{"formula": "TaSi2C3", "sg": "P3m1", "case": "-0.8% biaxial strain in the (0001) plane", "xc": "DFT (PBEsol)", "volume [Å³/atom]": 11}
{"formula": "Cu6Ir3Pt", "sg": "P-6m2", "xc": "DFT (PBEsol)", "volume [Å³/atom]": 13}
{"formula": "NbW2MoS8", "sg": "P3m1", "case": "+2% biaxial strain in the (0001) plane", "xc": "GFN1-xTB (tight binding)", "volume [Å³/atom]": 18}
{"formula": "NbN", "sg": "Fm-3m", "experiment": "volume 10.52 Å³/atom (diffraction)", "xc": "DFT-LDA", "volume [Å³/atom]": 10}
{"formula": "K2Co2Ta4O13", "sg": "C2/m", "xc": "PBE+U", "volume [Å³/atom]": 14}
{"formula": "ZrSi", "sg": "P6_3/mmc", "case": "+0.8% biaxial strain in the (0001) plane", "experiment": "unstrained ZrSi (Cmcm): volume 17.49 Å³/atom (diffraction)", "xc": "DFT (PBEsol)", "volume [Å³/atom]": 20}
{"formula": "ordered Hf0.5Zr0.5Cl3", "sg": "P312", "case": "at 4.5 GPa", "xc": "DFT-LDA", "volume [Å³/atom]": 20}
{"formula": "NaBaTiBiO6", "sg": "F-43m", "case": "at 12 GPa", "xc": "DFT (PBE)", "volume [Å³/atom]": 13}
{"formula": "TiTaRuAg", "sg": "F-43m", "case": "at 2 GPa", "xc": "MACE-MPA-0 (machine-learned potential)", "volume [Å³/atom]": 16}
{"formula": "TaAg", "sg": "Cmmm", "xc": "DFT (PBEsol)", "volume [Å³/atom]": 17}
{"formula": "SnGe", "sg": "F222", "xc": "r2SCAN meta-GGA", "volume [Å³/atom]": 23}
{"formula": "YTaO4", "sg": "P-4m2", "experiment": "YTaO4 (P2/c): volume 12.21 Å³/atom (diffraction)", "xc": "DFT (PBE)", "volume [Å³/atom]": 12}
{"formula": "Ge8S3Se5", "sg": "C2/m", "case": "at 1.5 GPa", "xc": "DFT (PBE)", "volume [Å³/atom]": 21}
{"formula": "ordered W0.5Mo0.5Se2", "sg": "P-6m2", "xc": "PBE+D3(BJ)", "volume [Å³/atom]": 20}
{"formula": "Cr2OSI2", "sg": "Pmm2", "xc": "r2SCAN+rVV10", "volume [Å³/atom]": 23}
{"formula": "orthorhombic perovskite KNbO3", "case": "-1.5% biaxial strain in the (100) plane", "experiment": "unstrained KNbO3 (Amm2): volume 12.94 Å³/atom (diffraction)", "xc": "DFT (PBEsol)", "volume [Å³/atom]": 13}
{"formula": "Ga3Sb2As", "sg": "P3m1", "xc": "DFT (PBEsol)", "volume [Å³/atom]": 27}
{"formula": "TiRu3O8", "sg": "C2/m", "case": "-2% uniaxial strain along [001]", "xc": "r2SCAN meta-GGA", "volume [Å³/atom]": 10}
{"formula": "orthorhombic tridymite (SiO2)", "sg": "C222_1", "experiment": "volume 15.08 Å³/atom (diffraction)", "xc": "DFT (PBE)", "volume [Å³/atom]": 16}
{"formula": "lonsdaleite Si", "case": "+1% biaxial strain in the (10-10) plane", "experiment": "unstrained Si (Fd-3m): volume 20.02 Å³/atom (diffraction)", "xc": "PET-OMAD-S (machine-learned potential)", "volume [Å³/atom]": 20}
{"formula": "W2Mo2SeTe7", "sg": "P3m1", "case": "-2% biaxial strain in the (0001) plane", "xc": "rev-vdW-DF2", "volume [Å³/atom]": 24}
{"formula": "AgCu2Al3O6", "sg": "C2/m", "case": "-0.5% biaxial strain in the (001) plane", "xc": "DFT (PBEsol)", "volume [Å³/atom]": 10}
{"formula": "ordered MoSe0.75Te1.25", "sg": "Pm", "case": "-2% biaxial strain in the (001) plane", "xc": "rev-vdW-DF2", "volume [Å³/atom]": 23}
{"formula": "Ca3Zr3Sn2C2", "sg": "P-4m2", "xc": "SevenNet-0 (machine-learned potential)", "volume [Å³/atom]": 21}